Computed values

m-hafnium dioxide, -2% biaxial strain parallel to (001)
functional: PBE
lattice parameter a: 5.038 Å
cell length b: 5.086 Å
c lattice constant: 5.416 Å
ρ: 10.20 g/cc
mean NN distance: 2.051 Å
shortest Hf nearest-neighbour distance: 2.014 Å
lab value: HfO2 (P21/c): a = 5.116, b = 5.172, c = 5.295 Å (on the paper's own axes); unstrained HfO2 (monoclinic, P21/c): density = 10.3 g/cm³ (powder)

TiHfCN (space group P4/mmm)
functional: PBE
atomic volume: 11.1 Å^3/atom